Compound, Space group, Method, Result, measured
GaCrO3, "P21/m, No. 11", r²SCAN+U, maximum local magnetic moment 2.38 μB; net magnetization 0.00 T; energy of the lowest non-ferromagnetic order relative to the ferromagnetic state -3 meV per magnetic atom, -
RbCr2F6, "I-4m2, No. 119", r²SCAN+U, maximum local magnetic moment 3.12 μB; net magnetization 0.00 T; energy of the lowest non-ferromagnetic order relative to the ferromagnetic state -16 meV per magnetic atom, -
MnPd2F6, "Pnnm, No. 58", r²SCAN+U, maximum local magnetic moment 4.18 μB; net magnetization 0.00 T; energy of the lowest non-ferromagnetic order relative to the ferromagnetic state -101 meV per magnetic atom, -
MnTe2, "Pnnm, No. 58", r²SCAN+rVV10, maximum local magnetic moment 4.28 μB; net magnetization 0.00 T; spin polarization ratio at the Fermi energy (absolute value) 0.0 %; energy of the lowest non-ferromagnetic order relative to the ferromagnetic state -63 meV per magnetic atom, "MnTe2 (cubic, Pa-3): ordered moment 5 μB (for Mn, 4.2 K)"
KLi2CrF6, "P-31m, No. 162", r²SCAN+U, maximum local magnetic moment 2.40 μB; net magnetization 0.24 T; energy of the lowest non-ferromagnetic order relative to the ferromagnetic state 0.0 meV per magnetic atom, -
BaYCuCoO5, "P4/mmm, No. 123", r²SCAN+rVV10, maximum local magnetic moment 2.53 μB; net magnetization 0.04 T; spin polarization ratio at the Fermi energy (absolute value) 40 %; energy of the lowest non-ferromagnetic order relative to the ferromagnetic state -88.1 meV per magnetic atom, -
CrMnSb, F-43m, r²SCAN+rVV10, maximum local magnetic moment 3.95 μB; net magnetization 0.07 T; spin polarization ratio at the Fermi energy (absolute value) 30 %; energy of the lowest non-ferromagnetic order relative to the ferromagnetic state -657 meV per magnetic atom, -
Mn7Br13, "P3, No. 143", r²SCAN+U+rVV10, maximum local magnetic moment 4.54 μB; net magnetization 0.52 T; energy of the lowest non-ferromagnetic order relative to the ferromagnetic state -12 meV per magnetic atom, -
Li2MnF5, P-1, r²SCAN+rVV10, maximum local magnetic moment 3.20 μB; net magnetization 0.58 T; energy of the lowest non-ferromagnetic order relative to the ferromagnetic state 0.0 meV per magnetic atom, -
Fe2UO6, P21, r²SCAN, maximum local magnetic moment 3.80 μB; net magnetization 0.00 T; energy of the lowest non-ferromagnetic order relative to the ferromagnetic state -200 meV per magnetic atom, -
K2MnTiCl6, "Pmc21, No. 26", r²SCAN+U+rVV10, maximum local magnetic moment 4.46 μB; net magnetization 0.00 T; energy of the lowest non-ferromagnetic order relative to the ferromagnetic state -63 meV per magnetic atom, -
Sr2MnMoO6, "I4/m, No. 87", r²SCAN, maximum local magnetic moment 4.01 μB; net magnetization 0.00 T; energy of the lowest non-ferromagnetic order relative to the ferromagnetic state -37.6 meV per magnetic atom, "Sr2MnMoO6 (P21/c): ordered moment 4.17 μB (for Mn, 1.8 K, neutron powder diffraction)"